rVV10 gives a sheet of ZnIn2S4 [R3m] (2 layers) a calculated energy gap of 0.0 eV. In experiments on ZnIn2S4 (hexagonal layered, P63mc), the band gap is 2.88 eV (few layers, 20 layers, optical absorption).

r2SCAN predicts that Cd incorporated on the Al sublattice (12-fold site) in Al8Fe4U [C2/m, No. 12] (1 in 16) has a DOS near EF (about ±0.4 eV) of 0.607 states/eV per atom, a DOS spin polarization near EF of -13.94 %, a M_tot per cell of 19.25 μ_B and a highest spin magnetic moment among all atomic sites of 2.108 μ_B.

WC predicts that Ta6WC7 [C2/m] has a DOS near EF (about ±0.4 eV) of 0.344 states/eV per atom.

PBEsol gives a neutral O interstitial in YAlGe2O7 [C2] (33-atom cell, from the pure elements) an energy of formation of 1.2 eV.

rev-vdW-DF2 predicts that Sc2S3 [Fddd] has a calculated maximum gap around the Fermi energy of 0.991 eV and a calculated E_gap (HOMO-LUMO) of 0.991 eV. Experiment gives Sc2S3 (Fddd) a band gap of 2.53 eV (powder, diffuse reflection spectroscopy).

optPBE-vdW gives Mg2MnSe3(100) surface [Imm2, No. 44] (8.4 Å film) (remark: not the ground state) a magnetic moment per atom of 0.8 μB/atom.

r2SCAN predicts that AuGa2InLa(100) surface [Imm2, No. 44] (8.7 Å film) has a surface energy per unit area of 1.0 J/m2.

r2SCAN predicts that a neutral Ar interstitial in Sr2ZnAsBi [P21/m] (30-atom cell) has a maximum host-atom displacement Δr_max of 0.723 Å.

MGGAC predicts that a neutral Ti vacancy in ZrTi2V3C6 [P-1] (24-atom cell) has a DOS near EF (about ±0.4 eV) of 0.295 states/eV per atom.

PBEsol predicts that Bi incorporated on the Sn sublattice (site 1 of 3) in Ba2CuSn4Zn3 [C222, No. 21] (1 in 12) has a DOS near EF (about ±0.4 eV) of 0.328 states/eV per atom.

DD-RSH-CAM predicts that BaBr3I3Pb2 [P-6, No. 174] has a calculated energy gap of 3.9 eV.

rVV10 gives a two-dimensional crystal of MnTaTe2 [P21/c, No. 14] (2 layers) an E_vac − EF of 4.4 eV.